First-principles data

cubic O3W was studied in GW (G₀W₀@PBEsol), where its computed energy gap equals 1.1 eV. In experiments on O3W (phase not stated), the band gap is 2.8 eV (indirect, approximate).
Hf2MgTi (Pmm2, #25) was studied in GGA-PBEsol, where its computed energy gap equals 0.0 eV.
Within PBE0, BaHf2O6Sr (P4/mmm, #123) (on the lattice of BaSrTi2O6) is found to have a computed energy gap of 6.1 eV.
In2Se4Zn (Aem2, #39) (-1.2% biaxial strain in the (001) plane) was studied in GGA-PBEsol, where its computed energy gap equals 0.8 eV. In the lab, unstrained In2Se4Zn (I-4) shows a band gap of 1.82 eV.
rhombohedral perovskite KNbO3 was studied in GW (G₀W₀@LDA), where its computed energy gap equals 3.8 eV.
LiOSbSe (R3m, #160) was studied in GGA-PBE, where its computed energy gap equals 1.3 eV.
Hf3N4Zr (Cmmm, #65) (+1% biaxial strain in the (001) plane) was studied in GGA-PBE, where its computed energy gap equals 0.0 eV.
Within PBE0, 3R-MoSSe is found to have a computed energy gap of 1.8 eV. Experiment gives MoSSe (Janus 1H monolayer, P3m1) an optical gap of 1.75 eV (monolayer, 77 K, photoluminescence).
Within optB88-vdW, AgH2NaS2 (Pccm, #49) is found to have a computed energy gap of 1.9 eV.
Br3ClLi4 (Pm-3m, #221) was studied in HSE, where its computed energy gap equals 6.4 eV.
Within GGA-PBE, Bi2TiWO8 (C2) (-1.2% uniaxial strain along [010]) is found to have a computed energy gap of 2.1 eV.
Hf2O8TiZr (P-42m, #111) was studied in GGA-PBEsol, where its computed energy gap equals 3.4 eV.
Within vdW-DF-C09, NiPdTe4 (P2/m, #10) (+3% biaxial strain in the (001) plane, other dimensions held) is found to have a computed energy gap of 0.0 eV.
Within DFT-LDA, S8VW3 (Pmm2, #25) is found to have a computed energy gap of 0.0 eV.
AsBiSr3 (Pm-3m, #221) was studied in HSE, where its computed energy gap equals 0.2 eV.
Ta2N (I41/amd) was studied in DFT-LDA, where its computed energy gap equals 0.0 eV. Measurements on Ta2N (hexagonal, P63/mmc) find a band gap of 0 eV (metallic, no gap).
Within GGA-PBE, YPtSb (F-43m) (remark: doubtful: the gap is so narrow that the bands may be crossed or inverted) is found to have a computed energy gap of 0.1 eV. Experimentally, it has a band gap of 0.16 eV (high-temperature resistivity).
PbO (Pmn21) was studied in HSEsol, where its computed energy gap equals 2.4 eV. As measured, PbO (phase not stated) has a band gap of 2.0 eV.
Mo2N5Nb3 (C2/m, #12) was studied in HSE, where its computed energy gap equals 0.0 eV.
BaBiMnSb (I4/mmm, #139) was studied in GGA-PBE (remark: doubtful: the gap is so narrow that the bands may be crossed or inverted), where its computed energy gap equals 0.1 eV.
C5Si4Sn (I-4m2, #119) (+1.5% biaxial strain in the (001) plane) was studied in PBE0, where its computed energy gap equals 2.8 eV.
HfO8Zr3 (I-42m, #121) was studied in r²SCAN, where its computed energy gap equals 4.7 eV.
O2Th (Fm-3m, #225) (-1% biaxial strain in the (001) plane) was studied in PBEsol+D3(BJ)-ATM, where its computed energy gap equals 4.4 eV. When unstrained O2Th (Fm-3m) is measured, the band gap is 5.75 eV.
Within PBE0@PBE, HfO4Sn (Cmmm, #65) (+1.6% biaxial strain in the (001) plane) is found to have a computed energy gap of 4.8 eV.
Within GGA-PBE, CSeSnZn (I212121, #24) (-0.75% uniaxial strain along [010]) is found to have a computed energy gap of 0.0 eV.
Within HSE06@PBE, InGa5N6 (Cm) (+3% biaxial strain in the (001) plane) is found to have a computed energy gap of 2.2 eV.
10H-CSi (P3m1, #156) (-3.6% uniaxial strain along [0001]) was studied in PBEsol0, where its computed energy gap equals 3.3 eV. Experimentally, unstrained CSi (P63mc) has a band gap of 3.33 eV (optical).
diamond cubic Si (Fd-3m) was studied in GGA-PBE, where its computed energy gap equals 0.6 eV. Experiment gives it a band gap of 1.1 eV (diamond structure, 0 K).
Within SCAN, CHfSiO6 (P1) (+3% biaxial strain in the (100) plane) is found to have a computed energy gap of 5.1 eV.
Within GGA-PBEsol, LaMnZn2 (P4/mmm, #123) (-3% uniaxial strain along [100]) is found to have a computed energy gap of 0.0 eV.
Within r²SCAN, GePbSi14 (P-42m, #111) (+2% biaxial strain in the (100) plane) (remark: doubtful: so small a gap may close between the k-points) is found to have a computed energy gap of 0.0 eV.
Sn3Ge4Si5 (P3m1) (-1.5% biaxial strain in the (0001) plane, other dimensions held) was studied in GGA-PBE, where its computed energy gap equals 0.0 eV.